Computed values

| crystal | symmetry | system | method | remark | result | measured |
|---|---|---|---|---|---|---|
| B13C2 | R-3m | - | r²SCAN | - | lattice constant a 5.648 Å; lattice constant c 12.09 Å | a = 5.633, c = 12.164 Å (rhombohedral, 300 K, X-ray diffraction) |
| BiSbSnTe₄ | R3m, rhombohedral | - | r²SCAN+rVV10 | - | hole mass (harmonic mean over directions) 0.071 m_e | - |
| Föppl-structure lithium peroxide | - | neutral Li vacancy (VLi) (site 2 of 2), 32-atom supercell, O-rich conditions | LDA | doubtful: it includes the strain energy of another functional's geometry | defect formation energy 0.25 eV | - |
| CN₂Ta₃ | P6̄m2, hexagonal | neutral C vacancy (VC), 24 atoms per supercell | revPBE | - | density of states within about 0.4 eV of the Fermi level 0.300 states/eV per atom | - |
| W₆Re intermetallic | C2/m, monoclinic | vanadium-on-W substitution (next to 2 Re and 6 W), 8.33% V doping | r²SCAN+rVV10 | - | density of states within about 0.4 eV of the Fermi level 0.556 states/eV per atom | - |
| lithium aluminum gallium oxide Li₃Al₂GaO₆ | C2/m, monoclinic | (010)-oriented surface, t_film = 4.3 Å | r²SCAN+D4 | - | electron affinity 2.57 eV | - |
| rock-salt indium monotelluride | - | - | PBEsol | - | lattice constant a 6.157 Å; density 6.898 g/cm³; mean distance to the nearest neighbour 3.079 Å; mean distance from Te to its 6 nearest neighbours 3.079 Å | a = 6.177 Å (298 K); InTe (I4/mcm): density 6.29 g/cm³ (298 K) |
| Al2AsBi | R3m | - | PBE | - | lattice constant a 4.293 Å; lattice constant c 21.14 Å; density 4.989 g/cm³; mean distance to the nearest neighbour 2.566 Å; shortest distance between two atoms 2.492 Å | - |
| ordered CdTe₀.₅Se₀.₅ | P4/mmm, tetragonal | - | PET-OMat-S (machine-learned potential) | - | volume 26.4 Å³ per atom | - |
| Sb2Te3 | - | neutral Te vacancy (6-fold site) in a sheet, under -2% of biaxial strain in its plane, 45-atom cell | PBE | doubtful | net spin moment of the cell 0.500 μB; largest spin moment on one atom 0.031 μB | - |
| body-centered tetragonal indium (100) | - | t_film = 15.4 Å | LDA | doubtful: it includes the strain energy of another functional's geometry | surface energy 0.56 J/m² | In (I4/mmm): mean surface energy 0.674 J/m² (high temperature, near melting point) |
| MgAgAs-type AuScSn | - | - | PBEsol | doubtful: the gap is so narrow that the bands may be crossed or inverted | computed band gap 0.14 eV | - |